Calculated properties

r²SCAN+rVV10 predicts that Nd5Sb3 [P6_3/mcm] (remark: 4f levels left out) has a calculated E_gap of 0.00 eV.
G0W0 with spin-orbit coupling gives Ra2SbI [R-3m] a calculated E_gap of 1.98 eV.
r2SCAN meta-GGA predicts that Mg6Cd2Ga [P-62m] has a calculated E_gap of 0.00 eV.
HSE06 hybrid DFT predicts that Ba5Se3Cl4 [R-3m] has a calculated E_gap of 3.72 eV.
Measurements on GaS (phase not stated) find a band gap of 2.53 eV (single crystal, 298 K, indirect). HSE06 hybrid DFT gives GaS [Pnnm] a calculated E_gap of 2.58 eV.
r²SCAN+rVV10 gives Li2HfCl6 [C2/m] a calculated E_gap of 4.43 eV.
r²SCAN+rVV10 gives Ba3FeN3 [P6_3/m] a calculated E_gap of 0.34 eV.
r²SCAN+rVV10 predicts that CaY2BiPo2 [P-3m1] has a calculated E_gap of 0.00 eV.
HSE06 hybrid DFT gives Tl2MgF4 [I4/mmm] a calculated E_gap of 4.70 eV.
DD-r²SCANH with spin-orbit coupling predicts that CuGaSi2As4 [I-4] has a calculated E_gap of 0.94 eV.
Measurements on HfIrGe (Pnma) find a band gap of 0 eV (a metal, no gap). DFT (PBEsol) gives HfIrGe [P-62m] a calculated E_gap of 0.00 eV.
r²SCAN+rVV10 gives In3Sn4P3S4 [R3m] a calculated E_gap of 0.58 eV.
r2SCAN meta-GGA gives La6PbBiO2 [Fm-3m] a calculated E_gap of 0.00 eV.
r²SCAN+rVV10 predicts that LiZnSiPN4 [Pc] has a calculated E_gap of 4.71 eV.
HSE06+D3 gives InTeCl [Pnnm] a calculated E_gap of 2.62 eV.
Measurements on PbO (P4/nmm) find a band gap of 1.9 eV (tetragonal, indirect). an optimally tuned hybrid with spin-orbit coupling predicts that α-PbO [P4/nmm] has a calculated E_gap of 1.91 eV.